Calculated properties

Task: estimate the DFT-HSE06 result for ScGa3Al2P6 (C222).
Answer: E_f -0.6 eV atom⁻¹

Task: estimate the rMS-RPBEl result for V substituting for Sn in CdSnPSb (I212121) (1 in 8) (remark: doubtful: it includes the strain energy of another functional's geometry).
Answer: substitution energy 0.6 eV

Task: estimate the DFT-r2SCAN result for the (100) surface of LaPt (Cmcm) (5.9 Å film).
Answer: electron work function 3.2 eV

Task: estimate the DFT-r2SCAN result for monoclinic In3Mg8(100) surface (C2/m) (4.8 Å film).
Answer: electron work function 3.7 eV

Q: What does SevenNet-0 (machine-learned potential) give for trigonal Ag2CaS2 (P-3m1)?
A: The lowest ω_opt(Γ) (< 0 if imaginary) is 70.88 cm^-1.

Task: estimate the DFT-HSE06 result for tetragonal CdHg2Se5Zn2(100) surface (I-4m2) (6.3 Å film).
Answer: specific surface energy 0.3 J/m2

Q: What does DFT-PBEsol give for Zn substituting for Ga (site 4 of 5) in InGa5P4As2 (Cm) (1 in 15)?
A: The calculated width of the largest electronic gap close to EF is 0.863 eV and the calculated gap between the highest occupied and lowest unoccupied levels is 0.000 eV.

Task: estimate the BEEF-vdW result for the (110) surface of LiAuS2 (C2/m) (12.6 Å film).
Answer: CBM depth below vacuum 4.9 eV

Q: What does r2SCAN+SOC give for neutral v_Ta (site 1 of 2) in monoclinic C3Ta2Zr (C2/c) (36-atom cell, from the pure elements) (remark: doubtful: it includes the strain energy of another functional's geometry)?
A: The formation enthalpy is 5.1 eV.

Q: What does TM give for YSc2Hf3C5N (P1)?
A: The DOS within ~0.4 eV of EF is 0.390 states/eV per atom.

Task: estimate the HSEsol result for hexagonal Ge3Y5 (P6_3/mcm).
Answer: DOS within ~0.4 eV of EF 0.415 states/eV per atom

Task: estimate the HISS result for tetragonal CrO6Sr2Ta (I4/m) (remark: not the ground state).
Answer: calculated width of the largest electronic gap close to EF 4.886 eV, calculated gap between the highest occupied and lowest unoccupied levels 4.886 eV and largest local magnetic moment (spin contribution) 2.587 Bohr magnetons

Task: estimate the DFT-r2SCAN result for the (10-10) surface of MgYNi2Ga2 (P-3m1) (3.6 Å film).
Answer: avg. NN distance rNN 2.452 Å, distance between the top and bottom atomic planes of the slab 2.759 Å and shortest interatomic distance d_min 2.270 Å

Q: What does rVV10 give for triclinic Ga7InSe6Te2 (P1)?
A: The a-axis lattice constant is 3.959 Å, the b-axis lattice constant is 6.847 Å and the c lattice constant is 16.99 Å.

Q: What does HISS give for monoclinic O4ScY (Cm)?
A: The calculated smallest direct gap is 6.505 eV.

Task: estimate the MACE-MPA-0 (machine-learned potential) result for monoclinic Ni2Pt4TiZr5 (Pm).
Answer: atomic volume 18 Å³ per atom

Q: What does DFT-HSE06 give for the (100) surface of Mg2Zn3S5 (I-4m2) (7.7 Å film)?
A: The avg. NN distance rNN is 2.320 Å, the distance between the top and bottom atomic planes of the slab is 6.337 Å and the shortest interatomic distance d_min is 2.277 Å.

Task: estimate the DFT-HSE06 result for hexagonal SnZr2(11-20) surface (P6_3/mmc) (10.0 Å film) (remark: doubtful).
Answer: DOS within ~0.2 eV of EF 0.483 states/eV per atom

As measured, LiMnAs (P4/nmm) has an ordered moment of 3.72 μB (for Mn, at 1.6 K, by neutron diffraction, on a powder).
Q: What does DFT (LDA) give for LiMnAs (P4/nmm)?
A: The DOS within ~0.4 eV of EF is 0.373 states/eV per atom and the largest local magnetic moment (spin contribution) is 3.183 Bohr magnetons.

Q: What does DFT-PBEsol give for tetragonal Fe2O3Se2Sm2(100) surface (I4/mmm) (3.9 Å film)?
A: The specific surface energy is 0.7 J/m2.

Q: What does HISS give for neutral v_Ga (site 4 of 5) in rhombohedral Al2As6Ga5Sb (R3m) (42-atom cell)?
A: The calculated width of the largest electronic gap close to EF is 0.465 eV, the calculated gap between the highest occupied and lowest unoccupied levels is 0.000 eV and the largest local magnetic moment (spin contribution) is 0.339 Bohr magnetons.

Q: What does DD-RSH-CAM give for Cd6SnO8 (Fm-3m)?
A: The calculated width of the largest electronic gap close to EF is 2.445 eV and the calculated gap between the highest occupied and lowest unoccupied levels is 2.445 eV.

Q: What does DFT-PBEsol give for the (11-20) surface of NaHgF3 (R3c) (5.9 Å film)?
A: The CBM depth below vacuum is 4.8 eV.

Q: What does DFT-PBEsol give for Al_Ni in tetragonal LaNiRhSi2 (I-4m2) (1 in 5)?
A: The substitution energy is 0.2 eV.